Calculated properties

MACE-MPA-0 (machine-learned potential) gives Mn3Si (P63/mmc) (remark: not the ground state) a volume per atom of 11.0 Å^3/atom. Experimentally, Mn3Si (Fm-3m) has a volume of 11.67 Å³/atom (diffraction).
r2SCAN+rVV10 predicts that PbS (P21/m) (on the lattice of SnS) has a mean nearest-neighbour distance of 2.668 Å and an average distance from the Pb site to its 5 nearest neighbors of 2.879 Å.
SOGGA gives Fe2Rh5Si (Pbam) a net magnetization of 1.07 μ_B/atom.
GGA-PBEsol gives triclinic BiNbO4 (-0.5% biaxial strain in the (010) plane) a strain energy per atom of 0.495 meV per atom and an average in-plane normal stress (+ tensile, − compressive) of -0.965 GPa.
HSE06+D3(BJ) gives C18H10Cl2O2S2 (P-1) a theoretical bandgap energy of 2.04 eV. When it is measured, the optical gap is 2.08 eV (295 K, optical spectroscopy).
HSE06 predicts that thortveitite-type Sc2Ge2O7 (C2/m) (at 12 GPa) has an absorption edge at α = 10 μm⁻¹ of 7.264 eV, a R at 589 nm of 7.956 %, a n at 589 nm of 1.786, an extinction coefficient k at 589 nm of 0.000 and an extinction coefficient k at 193 nm of 0.000. In the lab, Sc2Ge2O7 (C2/m) at ambient pressure shows a refractive index of 1.847.
PET-OMat-S (machine-learned potential) predicts that Ta2Cu3 (I4/mmm) has a bulk modulus B_0 of 164 GPa.
PET-OMAD-S (machine-learned potential) predicts that NbMo4PtAl2 (Pm) has a frequency of the lowest Γ-point optical mode (negative values denote imaginary frequencies) of 79.92 1/cm.
GGA-PBEsol gives CuAl3As2S2 (P-4m2) (on the lattice of CuAl3As2Se2) a Voigt–Reuss–Hill shear modulus of 35.59 GPa, a VRH-averaged elastic modulus E of 87.58 GPa, an elastic stiffness constant C11 of 114.4 GPa, an elastic stiffness constant C12 of 15.14 GPa and an elastic stiffness constant C13 of 36.07 GPa.
GGA-PBEsol predicts that Ba2PtFeZn6 (Fm-3m) (remark: doubtful) has a N(E) within ~0.2 eV of E_F of 0.527 states/eV per atom.
PBEsol+DMFT predicts that Sb4MnSe8 (R-3m) has a largest lasting magnetic moment of any d shell in the paramagnetic regime of 4.059 μ_B and a largest instantaneous d-shell magnetic moment of 4.149 μ_B.
HSE06 predicts that Li2MgSiTe4 (I-4) has an E_f of -0.75 eV/atom.
PET-OMat-S (machine-learned potential) gives Fe3Mn (P2/m) an E_f of 0.05 eV/atom.
GGA-PBEsol predicts that CuPt-ordered Ga2PAs (at 1.5 GPa) has a directionally averaged hole effective mass (harmonic mean) of 0.150 m_0.
HSE06+D3(BJ) gives C2H2N4O12 (P21/c) (+2.4% biaxial strain in the (010) plane) a theoretical minimum direct band gap of 6.007 eV.
r2SCAN0 gives Sn4SeS3 (Cm) (Cm order with 40% unlike pairs) a theoretical bandgap energy of 1.35 eV. Measurements on SnS0.75Se0.25 (alloy, orthorhombic, Pnma) find a smallest direct gap of 1.2 eV (film, UV-Vis transmission).
BEEF-vdW predicts that PbSn2Se2Te (Cmc21) has a theoretical bandgap energy of 0.44 eV.
PET-OMAD-S (machine-learned potential) gives Ag5Au2 (C2/m) (-2% biaxial strain in the (100) plane) a strain energy per atom of 6.872 meV per atom and an average in-plane normal stress (+ tensile, − compressive) of -3.243 GPa.
r²SCAN gives Tl2MoBr5I (I4mm) a N(E) within ~0.2 eV of E_F of 0.396 states/eV per atom, a DOS spin polarization near E_F of 100 % and a maximum local spin moment of 1.761 μ_B.
MS1 predicts that In3GaP2Sb2 (Pm) has a N(E) within ~0.2 eV of E_F of 0.076 states/eV per atom.
HSE06 gives CuOF (C2/m) (on the lattice of AgOF) a theoretical bandgap energy of 0.31 eV.
PET-OMat-S (machine-learned potential) gives Mg12Zn2In3Ga (P-6) (+2% biaxial strain in the (10-10) plane) a volume per atom of 22.0 Å^3/atom.
WC gives CrPd12 (Im-3) (remark: not the ground state) a net magnetization of 0.09 μ_B/atom.
r²SCAN predicts that TaRh2 (I41/amd) has a volume per atom of 15.0 Å^3/atom.
rev-vdW-DF2 gives N (Cmcm) (at 4.5 GPa) an average electron effective mass of 1.43 m_0.
r2SCAN-L gives Sc3IrO6 (R-3) (-1% biaxial strain in the (0001) plane) a theoretical bandgap energy of 2.28 eV.
PET-MAD-S 1.6 (machine-learned potential) gives MgCu2F8 (I422) a volume per atom of 11.4 Å^3/atom.
PET-OMat-S (machine-learned potential) predicts that Zr8In4GaSn3 (I4/mmm) has a bulk modulus B_0 of 94 GPa.
r²SCAN gives NbGeC2 (P3m1) (on the lattice of NbSiC2) a N(E) within ~0.4 eV of E_F of 0.303 states/eV per atom.
r²SCAN gives Pb2BiNbO6 (C2/m) an average electron effective mass of 0.46 m_0.
HSE06 predicts that Al4SiC4 (P63mc) has a volume per atom of 11.1 Å^3/atom. Experimentally, it has a volume of 11.20 Å³/atom (298 K, diffraction).
GGA-PBEsol predicts that PdP2 (Pa-3) has an E_f of -0.49 eV/atom.